First-principles data

## ScCdSi (space group P-6m2)
DFT-LDA results
mean density of states in a window of roughly ±0.4 eV centred on EF: 0.458 states/eV per atom
ω_max(Γ) of the simulation cell: 315.0 cm-1

## Ni2MnGa (space group Fm-3m), (111)-plane biaxial strain: +3%
DFT (PBEsol) results
mean atomic volume: 12.2 A^3/atom

## rock-salt potassium bromide (space group Fm-3m), external pressure of 3 GPa
PBE+D3 results
hole effective mass mh* harmonically averaged over directions: 1.147 m_0

## Sn2SiGeO8 (space group Immm), (001)-plane biaxial strain: -2.25%
PET-MAD-S 1.6 (machine-learned potential) results
E_strained − E_unstrained: 25.03 meV per atom
mean in-plane stress (negative in compression): -18.21 GPa

## β-TaNO (space group P21/c), -2.4% uniaxial strain along [001]
DFT (PBE) results
mean atomic volume: 10.8 A^3/atom
lab value: unstrained TaNO (P21/c): volume = 10.76 Å³/atom (diffraction)

## RhCu (space group Cmmm), external pressure of 6 GPa
DFT (PBEsol) results
mean density of states in a window of roughly ±0.2 eV centred on EF: 1.229 states/eV per atom
⟨vF⟩: 3.541 10⁵ m/s

## TiMoN2 (space group P63/mmc), (0001)-plane biaxial strain: -3%
DFT (PBEsol) results
mean density of states in a window of roughly ±0.2 eV centred on EF: 0.559 states/eV per atom

## Bi3Te2Se (space group P-3m1)
MACE-MPA-0 (machine-learned potential) results
remark: doubtful: it includes the strain energy of another functional's geometry
formation energy from the elements: -0.24 eV atom⁻¹